Calculated properties

crystal  symmetry  case  method  remark  result  lab value
V₆SiC₃  P2₁/m  -  r2SCAN+SOC  -  near-Fermi-level density of states (DOS, window half-width ≈ 0.4 eV) 0.579 states/eV per atom  -
Ni3AuSn6  R-3m  (11-20) surface, 8.5 Å film  r2SCAN+rVV10  -  surface energy 1.04 J m-2  -
Ta2RuRhCo2Al2  P-4m2  -  PBEsol+DMFT  -  calculated bandgap 0.00 eV  -
A15 V₃Sn  -  Rh_Sn, 12.5% Rh  HISS  -  near-Fermi-level density of states (DOS, window half-width ≈ 0.4 eV) 0.707 states/eV per atom  -
ordered Ge₀.₂₅Si₀.₇₅  Cmcm  under +2.4% of biaxial strain in the (010) plane  PBEsol  -  cell length a 7.947 Å; lattice parameter b 10.79 Å; c-axis length 3.974 Å  -
Ba₂MgP₂  Cmc2₁  -  PBEsol  -  isotropic aggregate VS 2.462 km/s; θD^el 263.5 K  -
ilmenite-type calcium metastannate  -  -  HSE06  -  cell length a 5.492 Å; c-axis length 15.33 Å; mass per unit volume 5.145 g/cm3; average nearest-neighbor distance ⟨dNN⟩ 2.098 Å; shortest interatomic contact 2.050 Å  a = 5.487, c = 15.287 Å (diffraction); CaSnO3 (perovskite type, Pnma): density = 5.572 g/cm³ (X-ray cell volume)
GaAl₆As₆Sb  R3m  -  r2SCAN  -  calculated largest energy gap near the Fermi level 0.602 eV; calculated energy separation between the highest filled and lowest empty states 0.602 eV  -
L12 TiCo₃  -  Ni_Co, 1 in 24  r2SCAN  doubtful: the k-mesh, or the interpolation on it, may be too coarse  total magnetization of the cell 22.12 μB  -
HfPd9Sn2  P4/mmm  neutral Pd vacancy (site 1 of 4), 24-atom cell, from the pure elements  r2SCAN  -  E_form 2.20 eV  -
Cu₂CdSnTe₄  I4̄2m  Mo_Cd, 1 in 4  r2SCAN+rVV10  -  ΔE_sub 2.52 eV  -
Pt2Cu  C2/m  Zn substituting for Cu (next to 2 Cu and 10 Pt), 25% Zn  optB86b-vdW  -  near-Fermi-level density of states (DOS, window half-width ≈ 0.4 eV) 0.793 states/eV per atom  -
La₃IrO₇  Cmcm  -  HSE06  doubtful: it includes the strain energy of another functional's geometry  formation energy from the elements -2.69 eV per atom  -
PuAl3  R-3m  In substituting for Al (site 1 of 2), 11.1% In  SCAN+rVV10  not the ground state  near-Fermi-level density of states (DOS, window half-width ≈ 0.4 eV) 1.689 states/eV per atom; spin polarisation near the Fermi level 76.12 %; total magnetization of the cell 17.08 μB; maximum atom-resolved spin moment 5.382 μB  -
FrLuS2  -  (11-20) film, about 8 Å thick (on the ordered crystal's own axes)  PBEsol  -  calculated bandgap 2.24 eV  -
Ta4Rh  I4/m  -  HSE12+SOC  -  near-Fermi-level density of states (DOS, window half-width ≈ 0.2 eV) 0.453 states/eV per atom  -